DFT results

Hf2OCl5 (I4/mmm, #139), -2% biaxial strain in the (001) plane by r²SCAN -> lattice constant a 6.859 Å, lattice constant c 8.980 Å, density 4.325 g/cm³, mean distance to the nearest neighbour 2.266 Å, shortest distance from O to its first shell of neighbours 1.930 Å, longest distance from O to its first shell of neighbours 1.930 Å
C4H12Br4CuN2 (C2/c), at 9 GPa by HSE06+D3 -> lattice constant a 9.649 Å, lattice constant b 6.306 Å, lattice constant c 15.07 Å, density 3.668 g/cm³, mean distance to the nearest neighbour 1.337 Å, shortest distance from N to its first shell of neighbours 1.029 Å
Ti3ZrHf2Ge2Si (Amm2, #38) by MACE-MPA-0 (machine-learned potential) -> formation energy -0.77 eV/atom
VLi3SSe3 (R3m, #160) by HSE06 -> calculated smallest direct gap 2.923 eV
Ge4Se3Te (Pm), +1.6% uniaxial strain along [010], other dimensions held by rev-vdW-DF2 (remark: doubtful) -> electron effective mass 0.21 m_e
MnCrVGe (F-43m, #216) by PBEsol (remark: doubtful) -> magnetic moment 0.48 μB/atom
ReLi2Cl6 (P-31m, #162) by PBEsol+SOC (remark: not the ground state) -> calculated band gap 0.71 eV
ReSTe (F-43m), +3% uniaxial strain along [110], other dimensions held by r²SCAN -> energy relative to the unstrained cell 8.361 meV/atom, uniaxial stress, positive in tension 3.921 GPa
Hg2PbSeTe2 (P3m1, #156) by SevenNet-0 (machine-learned potential) (remark: without LO-TO splitting) -> highest zone-center phonon 137 cm-1
GaAg2AsSe4 (I-4, #82) by SCAN+rVV10 -> onset of strong absorption (10 per μm) 1.436 eV, reflectance at 589 nm 37.42 %, refractive index at 589 nm 3.604, extinction coefficient at 589 nm 1.355, refractive index at 193 nm 2.026, extinction coefficient at 193 nm 1.919
carbon diselenide (P42/mnm, #136) by r2SCAN+rVV10 (remark: doubtful) -> hole mass (harmonic mean over directions) 1.570 m_e
delta-gallium(II) selenide, +2.4% uniaxial strain along [1-100] by PET-OMAD-S+D3(BJ) (machine-learned potential) -> volume 23.2 Å³/atom [experimental value: unstrained GaSe (P63mc): volume 24.41 Å³/atom (diffraction)]
manganese monoxide (P63mc, #186) by r²SCAN -> volume 13.6 Å³/atom [experimental value: MnO (Fm-3m): volume 10.98 Å³/atom (diffraction)]
SnHgCu2S4 (C2, #5) by r²SCAN -> density 5.589 g/cm³, mean distance to the nearest neighbour 2.350 Å [experimental value: SnHgCu2S4 (tetragonal, I-42m): density 5.66 g/cm³ (calculated from X-ray cell)]
Cu2SrO2 (I41/amd, #141) by PBEsol+U -> calculated band gap 2.01 eV [experimental value: band gap 3.3 eV]
beta-indium monoselenide (P63/mmc, #194), -1% biaxial strain in the (0001) plane by r2SCAN+D3(BJ) -> lattice constant a 3.981 Å, lattice constant c 17.07 Å, density 5.494 g/cm³, mean distance to the nearest neighbour 2.635 Å, shortest distance from In to its first shell of neighbours 2.635 Å, longest distance from In to its first shell of neighbours 2.784 Å [experimental value: unstrained InSe (P63/mmc): a = 4, c = 16.62 Å (powder, X-ray diffraction); unstrained InSe (hexagonal, P63/mmc): density 5.55 g/cm³]
In3NP2 (P3m1), -1.6% biaxial strain in the (0001) plane by r²SCAN -> volume 21.7 Å³/atom
TiRu2MoN4 (P3m1) by BLYP (remark: doubtful: it includes the strain energy of another functional's geometry) -> formation energy -0.25 eV/atom
Ba5Sb2OTe (P4/mmm, #123) by LAK -> volume 40.2 Å³/atom
RbCsH2Cl4 (I422, #97), at 1.5 GPa by HSE06 -> calculated band gap 6.90 eV
ZnMgO2 (I41/amd, #141) by PBEsol -> formation energy -2.11 eV/atom
NiPtBa2Se6 (Fm-3m, #225) by PBEsol -> formation energy -0.80 eV/atom
AuCu3-type Sn3Y by PBEsol+U -> volume 25.0 Å³/atom
anti-rutile dititanium nitride, -1.2% biaxial strain in the (110) plane by r²SCAN -> density of states within about 0.2 eV of the Fermi level 0.444 states/eV per atom, energy relative to the unstrained cell 5.785 meV/atom, mean in-plane stress, positive in tension -6.198 GPa
InGaNAs (Pmm2) by HSE06 -> density of states within about 0.4 eV of the Fermi level 0.039 states/eV per atom
InRhU (P-62m, #189), +1% biaxial strain in the (0001) plane by HSE06 -> calculated band gap 0.00 eV
Al5NiCoTi4 (Pm, #6), -2% biaxial strain in the (010) plane by HISS (remark: doubtful) -> energy relative to the unstrained cell 11.21 meV/atom
cadmium hexafluorozirconate (P-31c, #163), -1.5% biaxial strain in the (0001) plane, other dimensions held by CAM-B3LYP -> calculated band gap 11.33 eV
Mo2NiCuAl4 (Amm2) by LDA -> calculated band gap 0.00 eV
Al6AsP5 (Cm, #8), -2% uniaxial strain along [001] by LAK -> electron effective mass 0.35 m_e
HfNi2Al5 (I4/mmm), -1.5% biaxial strain in the (001) plane by r²SCAN -> volume 14.0 Å³/atom
MoTaS2Se2, two-dimensional crystal by LDA (remark: doubtful) -> work function 6.09 eV